With DFT-PBE, we obtain for rhombohedral ordered In₀.₂Ga₀.₈Sb [R3m] (remark: doubtful: it includes the strain energy of another functional's geometry) an E_form of -0.13 eV atom⁻¹.
With optB86b-vdW, we obtain for monoclinic ordered NbBr₂.₅Cl₁.₅ [Cm] (remark: doubtful: it includes the strain energy of another functional's geometry) an E_form of -1.30 eV atom⁻¹.
Calculations on a sheet of monoclinic ZrSnS₄ [P2/m] (1 layer) with PBE+D3(BJ) yield an E_form of -0.97 eV atom⁻¹.
With PET-OMat-S (machine-learned potential), we obtain for GaAl2As3 [I-4m2] an E_form of -0.43 eV atom⁻¹.
With PET-OMAD-S (machine-learned potential), we obtain for rhombohedral Ag₄AuCuSn₆ [R-3] an E_form of -0.03 eV atom⁻¹.
With DFT-PBE, we obtain for rhombohedral Au₄Ag [R-3m] an E_form of -0.02 eV atom⁻¹.
In the lab, AuSn (P63/mmc) shows a formation enthalpy of -30.5 kJ/mol (hexagonal, 298 K). Calculations on delta-AuSn with DFT-r2SCAN (remark: doubtful: it includes the strain energy of another functional's geometry) yield an E_form of -0.15 eV atom⁻¹.
Measurements on PbSO3 (Pnma) find a formation enthalpy of -657 kJ/mol (298.15 K). With DFT-PBEsol, we obtain for orthorhombic PbSO₃ [Pnma] an E_form of -1.38 eV atom⁻¹.
With MACE-MPA-0 (machine-learned potential), we obtain for tetragonal Ga₂InAsSb₂ [I-4m2] an E_form of 0.05 eV atom⁻¹.
Calculations on orthorhombic CsYCdSe₃ [Cmcm] with DFT-PBE yield an E_form of -1.38 eV atom⁻¹.
In the lab, BN (R3m) shows a formation enthalpy of -247.6 kJ/mol (r-BN (rhombohedral), 298 K, derived from measured w-BN to r-BN transformation enthalpy, transformation enthalpy calorimetry). With r2SCAN+rVV10, we obtain for rhombohedral BN an E_form of -1.41 eV atom⁻¹.
In the lab, Ba5Si3 (P4/ncc) shows a formation enthalpy of -339.2 kJ/mol (powder, Knudsen effusion vapour pressures). With DFT-r2SCAN, we obtain for Ba5Si3 [P4/ncc] an E_form of -0.46 eV atom⁻¹.
Calculations on a sheet of romarchite (SnO) (1 layer) with SevenNet-0 (machine-learned potential) (remark: doubtful: it includes the strain energy of another functional's geometry) yield an E_form of -1.30 eV atom⁻¹.
With DFT-PBE, we obtain for monoclinic InBiSb₂Se₂Te₄ [Pm] an E_form of -0.23 eV atom⁻¹.
Measurements on PbS (Fm-3m) find a formation enthalpy of -100.42 kJ/mol, or -0.52039 eV/atom (galena, 298 K). Calculations on galena (PbS) with PET-OMAD-S (machine-learned potential) yield an E_form of -0.55 eV atom⁻¹.
Calculations on rhombohedral YScAl₂O₆ [R3] with DFT-PBEsol yield an E_form of -3.24 eV atom⁻¹.
With SevenNet-l3i5 (machine-learned potential), we obtain for rhombohedral Cs₂PtCl₃I₃ [R3m] an E_form of -1.11 eV atom⁻¹.
When SiO2 (P3221) is measured, the formation enthalpy is -910.6 kJ/mol (298.15 K, CODATA key value). With PW91, we obtain for α-quartz SiO2 [P3221] (remark: doubtful: it includes the strain energy of another functional's geometry) an E_form of -2.87 eV atom⁻¹.
Calculations on KNa4CuSb2 [R-3m] with SevenNet-0 (machine-learned potential) yield an E_form of -0.37 eV atom⁻¹.
With DFT-PBEsol, we obtain for orthorhombic Ta₂Nb₄AsP₅ [Imm2] an E_form of -1.01 eV atom⁻¹.
Calculations on beta-Y₂Si₂O₇ [C2/m] with TPSS yield an E_form of -3.33 eV atom⁻¹.
With DFT (LDA), we obtain for a sheet of rhombohedral GeSb₂SeTe₃ [R3m] (1 layer) (remark: doubtful: it includes the strain energy of another functional's geometry) an E_form of -0.06 eV atom⁻¹.
With DFT-r2SCAN, we obtain for monoclinic In₃Ga₃As₅P [Cm] (remark: doubtful: it includes the strain energy of another functional's geometry) an E_form of -0.39 eV atom⁻¹.
Calculations on ZrSnGe2O8 [P-1] with DFT-r2SCAN yield an E_form of -2.16 eV atom⁻¹.
With DFT-PBEsol, we obtain for YScB4 [Immm] an E_form of -0.72 eV atom⁻¹.
With PET-MAD-S 1.6 (machine-learned potential), we obtain for hexagonal InC [P6₃/mmc] an E_form of 1.29 eV atom⁻¹.
With DFT-PBEsol, we obtain for GeSi2N4 [Pm] an E_form of -0.85 eV atom⁻¹.
Calculations on monoclinic ordered Ga₀.₆Al₀.₄As₀.₆P₀.₄ [Cm] with DFT-PBE yield an E_form of -0.46 eV atom⁻¹.
When HfTiO4 (orthorhombic alpha-PbO2 type, disordered, Pbcn) is measured, the formation enthalpy is -2034 kJ/mol (powder, 298 K, oxide-melt solution calorimetry with tabulated oxide enthalpies). With DFT-PBE, we obtain for tetragonal ordered Hf₀.₅Ti₀.₅O₂ [P-42₁m] an E_form of -3.27 eV atom⁻¹.
With MACE-MPA-0 (machine-learned potential), we obtain for CdSn5O6 [Pm] (remark: doubtful: it includes the strain energy of another functional's geometry) an E_form of -1.32 eV atom⁻¹.
Experimentally, Pd4S (P-421c) has a formation enthalpy of -67 kJ/mol (298 K). Calculations on Pd4S [P-421c] with DFT-r2SCAN (remark: doubtful: it includes the strain energy of another functional's geometry) yield an E_form of -0.23 eV atom⁻¹.
Calculations on orthorhombic Ge₂N₂O [Cmc2₁] with SevenNet-0+D3(BJ) (machine-learned potential) yield an E_form of -0.65 eV atom⁻¹.